Formula & Symmetry & Case & Theory & Remark & Volume [Å³ per atom] & measured \\
\hline
Pb₃S₂Se & Cmmm, #65 & - & DFT (PBE) & doubtful: the cells may differ in a second way, such as a distortion that only some of them made, so their differences needn't come from the stated change & 28.1 & - \\
InAlAsSb & Pmm2 & - & DFT (PBE) & - & 29.9 & - \\
Nb₃VC₂ & P3m1, #156 & - & DFT-LDA & - & 12.9 & - \\
LiMnF₃ & R3̄, #148 & -0.5% equibiaxial strain in (112̄0) & PET-OMat-S (machine-learned potential) & - & 11.7 & - \\
IrCuAl2 & P4/mmm & at 2 GPa & DFT (PBE) & - & 13.4 & - \\
Mn₄Ga₅Sn & P4/m, #83 & - & DFT (PBE) & - & 15.3 & - \\
Sc₂AlN₃ & P3̄m1, #164 & - & DFT (PBEsol) & - & 12.2 & - \\
Hf₂ZrNbS₈ & P3̄m1, #164 & -3% equibiaxial strain in (0001) & PBE+D3(BJ) & - & 19.7 & - \\
GeO₂ & I4/mmm, #139 & - & PET-OMat-S (machine-learned potential) & - & 21.7 & GeO2 (P42/mnm): volume 9.23 Å³/atom (diffraction) \\
Fe₃CoB₄ & C222, #21 & - & PET-OMat-S (machine-learned potential) & - & 7.9 & - \\
MgPb₂Se₂Te & Imm2, #44 & -1.5% equibiaxial strain in (010) & DFT (PBEsol) & - & 27.0 & - \\
GaVO₄ & Cmmm, #65 & - & MACE-MPA-0 (machine-learned potential) & - & 10.3 & - \\
Ag₂CuSn & P2₁/m, #11 & +1.5% equibiaxial strain in (100) & DFT-LDA & - & 16.4 & - \\
InGaPAs & R3m, #160 & +1% equibiaxial strain in (0001) & DFT (PBE) & - & 25.6 & - \\
β-SnSe & - & - & rev-vdW-DF2 & - & 26.8 & SnSe (Fm-3m): volume 27.27 Å³/atom (diffraction) \\
Sc2GaAlO6 & Cm & - & DFT (PBEsol) & - & 10.9 & - \\